trigonal VTiCN (P3m1)
functional: PET-OMat-S (machine-learned potential)
formation energy: -0.78 eV atom⁻¹

monoclinic Al$_{3}$GaP$_{4}$ (Cm)
functional: DFT (PBEsol)
formation energy: -0.53 eV atom⁻¹

monoclinic SnCu$_{2}$Ag (Pm)
functional: DFT-LDA
formation energy: 0.03 eV atom⁻¹

rhombohedral AlGaN$_{2}$ (R3m)
functional: r²SCAN+rVV10
remark: doubtful: it includes the strain energy of another functional's geometry
formation energy: -1.22 eV atom⁻¹

cubic GaRu$_{3}$ (Fm-3m)
functional: PET-OMat-S (machine-learned potential)
formation energy: 0.14 eV atom⁻¹

rhombohedral AuNiMn$_{2}$Sb$_{2}$ (R3m)
functional: vdW-DF-cx
remark: doubtful: it includes the strain energy of another functional's geometry
formation energy: 0.10 eV atom⁻¹

trigonal ZnCdMgS$_{3}$ (P3m1)
functional: PBE+D3(BJ)
remark: doubtful: it includes the strain energy of another functional's geometry
formation energy: -1.01 eV atom⁻¹

InSb$_{3}$Te$_{6}$, nanosheet
functional: DFT (PBEsol)
formation energy: -0.11 eV atom⁻¹

trigonal CrTiN$_{2}$ (P-3m1)
functional: DFT (PBE)
remark: doubtful: it includes the strain energy of another functional's geometry
formation energy: -1.27 eV atom⁻¹

Ga4AlAs5 (Cm)
functional: PET-OMat-S+D3(BJ) (machine-learned potential)
formation energy: -0.31 eV atom⁻¹

tetragonal ZrAl$_{2}$PbO$_{6}$ (I-42m)
functional: DFT (PBE)
remark: doubtful: it includes the strain energy of another functional's geometry
formation energy: -2.49 eV atom⁻¹

trigonal ZnSiP$_{2}$ (P3m1)
functional: PET-MAD-S 1.6 (machine-learned potential)
formation energy: -0.28 eV atom⁻¹
measured: ZnSiP2 (I-42d): formation enthalpy = -123.9 kJ/mol

orthorhombic TiHfSr$_{2}$O$_{6}$ (Amm2)
functional: r2SCAN meta-GGA
formation energy: -3.60 eV atom⁻¹

GeIn$_{2}$STe$_{3}$, nanosheet
functional: PET-OMAD-S (machine-learned potential)
formation energy: -0.23 eV atom⁻¹

orthorhombic SnGe$_{9}$ (Imm2)
functional: DFT-LDA
formation energy: 0.02 eV atom⁻¹

HfZr3Se8 (Cmmm)
functional: vdW-DF2
remark: doubtful: it includes the strain energy of another functional's geometry
formation energy: -0.89 eV atom⁻¹

wurtzite AlN (P63mc)
functional: r2SCAN meta-GGA
formation energy: -1.61 eV atom⁻¹
measured: formation enthalpy = -302 kJ/mol

Ge6SSe3Te2 (C2/m)
functional: r2SCAN meta-GGA
formation energy: -0.07 eV atom⁻¹

Cs4ZnHgCl8 (Pm)
functional: r²SCAN+rVV10
remark: doubtful: it includes the strain energy of another functional's geometry
formation energy: -1.85 eV atom⁻¹

orthorhombic Ti$_{3}$ZrSi$_{2}$Ge$_{2}$ (Pmm2)
functional: SCAN
remark: doubtful: it includes the strain energy of another functional's geometry
formation energy: -0.52 eV atom⁻¹

LiHgSn (P63/mmc)
functional: DFT (PBE)
formation energy: -0.16 eV atom⁻¹

rhombohedral BiNbK$_{2}$O$_{6}$ (R3)
functional: MACE-MPA-0 (machine-learned potential)
formation energy: -1.94 eV atom⁻¹

Sc11VAs4P4 (P4/m)
functional: DFT (PBE)
formation energy: -1.16 eV atom⁻¹

tetragonal CoFe$_{4}$ (I4/mmm)
functional: PET-OMat-S (machine-learned potential)
formation energy: -0.03 eV atom⁻¹

tetragonal Sn$_{2}$ScKO$_{6}$ (P4/mmm)
functional: r2SCAN meta-GGA
formation energy: -2.05 eV atom⁻¹

Ta2SiGe (Pmmm)
functional: r2SCAN meta-GGA
formation energy: -0.13 eV atom⁻¹

trigonal Sn$_{2}$HfO$_{6}$ (P-3m1)
functional: r2SCAN meta-GGA
remark: doubtful: it includes the strain energy of another functional's geometry
formation energy: -2.36 eV atom⁻¹

trigonal SnHg$_{2}$MgO$_{5}$ (P3m1)
functional: PBE+D3(BJ)
formation energy: -1.00 eV atom⁻¹

hexagonal OsBe$_{2}$ (P6$_{3}$/mmc)
functional: DFT (PBEsol)
formation energy: -0.26 eV atom⁻¹

tetragonal Ag$_{2}$Te (I4/mmm)
functional: r2SCAN meta-GGA
formation energy: -0.05 eV atom⁻¹
measured: Ag2Te (P21/c): formation enthalpy = -37.24 kJ/mol, or -0.1287 eV/atom

GdRu2Zn10 (Cmcm)
functional: PBE+U
formation energy: -0.16 eV atom⁻¹

rhombohedral HfPbO$_{2}$ (R3m)
functional: DFT (PBEsol)
formation energy: -1.99 eV atom⁻¹